DFT results

Task: estimate the DFT (r2SCAN) result for layered hexagonal MoMgN2 ((10-10) biaxial strain, ε = +1.5%).
Answer: calculated band gap E_g 0.89 eV

Q: What does rVV10 give for PtTe [R-3m, rhombohedral] ((0001) biaxial strain, ε = -0.8%)?
A: The calculated band gap E_g is 0.00 eV.
Experimentally, unstrained PtTe (R-3m) has a band gap of 0 eV (a metal, no gap).

Q: What does mBEEF give for Mn2Ge [I4/mmm, tetragonal]?
A: The calculated band gap E_g is 0.00 eV.

Task: estimate the hybrid DFT (HSE06) result for RbCrS2 [R3m].
Answer: calculated band gap E_g 2.49 eV

Task: estimate the vdW-DF3-opt2 result for Ir3Ti2La [P4/mmm, tetragonal].
Answer: calculated band gap E_g 0.00 eV

Q: What does HSE06+D3(BJ) give for Mo3ZrS5Te3 [P3m1, trigonal]?
A: The calculated band gap E_g is 0.00 eV.

Q: What does DFT-PBEsol give for Ba4O3 [P-43m, cubic] (remark: doubtful: the gap is so narrow that the bands may be crossed or inverted)?
A: The calculated band gap E_g is 0.11 eV.

Q: What does MN12-SX give for In3Ga3AlAs7 [R3m]?
A: The calculated band gap E_g is 0.40 eV.

Task: estimate the TASK result for CdMgLi2As2 [P-4m2, tetragonal].
Answer: calculated band gap E_g 2.16 eV

Q: What does DFT (LDA) give for Sn2VS5Se [P3m1, trigonal] (cell parameters taken from ZrSn2S5Se)?
A: The calculated band gap E_g is 0.00 eV.

Task: estimate the HISS+SOC result for ordered SnS0.25Te0.75 [R-3m, rhombohedral] (cell parameters taken from Pb4STe3).
Answer: calculated band gap E_g 0.24 eV

Task: estimate the DFT-PBEsol result for ZnMgLi2As2 [P-4m2, tetragonal].
Answer: calculated band gap E_g 1.01 eV